Simulation summary

CaAg2Se2 in P-3m1; an optimally tuned hybrid (PBE-based, with a spin-orbit correction); calculated optimally tuned hybrid-functional separation between the lowest direct gap and the fundamental gap 0.00 eV
orthorhombic Ba2InSbSe5 in Cmc2_1; HSE06; calculated band gap 1.5 eV; vs measured: optical gap = 1.92 eV (at an unstated temperature)
rhombohedral Y2SiTe in R-3m; r²SCAN; cutoff MFP giving half of the total lattice thermal conductivity at room temperature by the BTE with the r2SCAN meta-GGA 42.8 nm; four-phonon contribution to the total scattering rate of heat-carrying phonons at room temperature (BTE, r2SCAN) 13.5 %; increase in κ_L from natural abundance to isotopically pure at room temperature in r2SCAN 5.8 %
orthorhombic gallium aluminum oxide (GaAlO3) in Pna2_1; r²SCAN; rigidity modulus 91 GPa; Young's modulus (Y) 240 GPa
cubic Pt7In intermetallic in Fm-3m; r²SCAN; bulk modulus K 244 GPa
monoclinic Cu2CdSnTeS3 in Cm; Boltzmann equation in r2SCAN; wave-like tunneling fraction of the lattice thermal conductivity at room temperature from the Boltzmann transport equation with r2SCAN 1.98 %; ratio of κ_L in the most conductive direction to that in the least conductive at room temperature (Boltzmann transport, r²SCAN) 1.21; r2SCAN BTE phonon thermal conductivity κ_ph in the direction of poorest heat conduction at room temperature 3.90 W/(m K); r2SCAN Boltzmann-equation mean phonon linewidth relative to frequency at room temperature 2.76 %; avg. lattice thermal conductivity (LTC) at room temperature with the r2SCAN meta-GGA 4.33 W/(m K)
hexagonal Zr5Sb3As in P6_3/mcm; r2SCAN+rVV10, harmonic; lowest phonon frequency at cell-doubling wave vectors from r2SCAN (negative values denote imaginary modes) 55 1/cm; max. phonon frequency at q = 0 (r2SCAN, without NAC) 270 1/cm; r2SCAN wavenumber of the lowest Γ-point optical phonon (negative when imaginary) 81 1/cm; centre of gravity of the r²SCAN vibrational density of states 152 1/cm; r2SCAN-calculated energy of zero-point motion 28.2 meV/atom; r2SCAN first phonon gap ω_top/ω_bottom (no gap = 1) 1
orthorhombic RbGe3As3 in Pnma; HSE06; total magnetic moment per atom 0.0 μB/atom